Computed values

Compound; Symmetry; measured; Functional; Result
ZnRh2Ni5; Fmmm; -; r2SCAN; "plasma energy 5.18 eV; root-mean-square Fermi velocity 4.16 ×10⁵ m/s; interconnect figure of merit ρλ 9.30 ×10⁻¹⁶ Ω m²; min. plasma freq. 4.99 eV; maximum plasma frequency 5.28 eV; resistivity scaling figure of merit ρλ for the best axis 8.19 ×10⁻¹⁶ Ω m²"
Fe9ZrHf2; R-3m; -; r2SCAN; "modulus of the Hf atomic spin moment with SO coupling 0.57 μ_B; modulus of the Zr atomic spin moment with SO coupling 0.61 μ_B; spin contribution to the total magnetic moment with SOC 17.95 μB per formula unit"
Am2PN4; Pnma; -; r2SCAN; volume 12.6 A^3/atom
AlBiO4; Cmmm; -; r2SCAN; "single-crystal elastic constant C44 131 GPa; single-crystal elastic constant C55 76.0 GPa; single-crystal elastic constant C66 48.9 GPa"
dinickel boride; Fddd; Ni2B (I4/mcm): volume 8.82 Å³/atom (diffraction); r2SCAN; volume 8.5 A^3/atom
NpKB12; Fm-3m; -; r2SCAN; "plasma energy 0.72 eV; root-mean-square Fermi velocity 2.54 ×10⁵ m/s; interconnect figure of merit ρλ 282 ×10⁻¹⁶ Ω m²"
C3H10N10O; P-1; -; r²SCAN+rVV10 shifted to the HSE06 gap; "absorption threshold for vertical transitions at α = 1 μm⁻¹ 4.73 eV; theoretical absorption edge offset above E_g 0.72 eV; absorption threshold for vertical transitions at α = 10 μm⁻¹ 4.79 eV; α_direct at λ = 589 nm 0.00 per μm; ideal solar cell efficiency η (thickness L = 0.5 μm, direct absorption) 0.0 %"
RuOF2; P2_1; -; HSE06; theoretical band gap 1.68 eV